formula	symmetry	case	expt.	functional	remark	result
Cd4Te3S	Pmm2	-	-	HSE06	-	calculated E_g (direct) 1.35 eV; calculated band gap with SOC 1.14 eV
Zr₆O₂N	Pnnm, #58	Bᵢ	-	r2SCAN	-	E_b of one added B atom 0.55 eV; ΔV_rel(B_i) 6.8 Å^3; change in total magnetic moment of the cell on adding one B atom 0.00 μ_B
ScGaO3	P63cm	-	-	the study of doping limits (r2SCAN, against HSE06's band edges)	-	E_C − E_F at the n-type doping limit 0.21 eV; E_F − E_V at the p-type doping limit 1.31 eV; doping limit (lesser of n-type and p-type) 0.21 eV
Ca₄MnF₁₀	R3̄m, #166	V_Mn⁰, Mn-rich	-	r2SCAN+U	-	formation energy 5.63 eV
double perovskite Mn₂FeReO₆	-	-	ordered moment 4.86 μB (for Fe, 1.5 K, neutron powder diffraction), saturation moment per atom 0.5 μB (magnetisation)	r2SCAN	-	maximum on-site magnetic moment 4.07 μ_B; spontaneous magnetization 0.34 T; abs((N_↑ − N_↓)/(N_↑ + N_↓)) at E_F 100 %; energy advantage of parallel spin alignment over the best alternative arrangement -24 meV per magnetic atom
chalcopyrite CdGeAs₂	-	Cuᵢ	-	a hydrogen-like model (on r2SCAN's band mass)	a hydrogen-like estimate	depth of the donor charge transition level from the CBM 0.00 eV; deepest defect energy level (above the VBM or below the CBM, whichever is closer) 0.00 eV
ThFe5	P6/mmm	(30-31) surface	-	r2SCAN	-	vacuum work function 3.62 eV
AlSiS	R-3m	neutral S vacancy	-	HSE06	-	change in total supercell magnetisation on introducing a vacancy 0.00 μ_B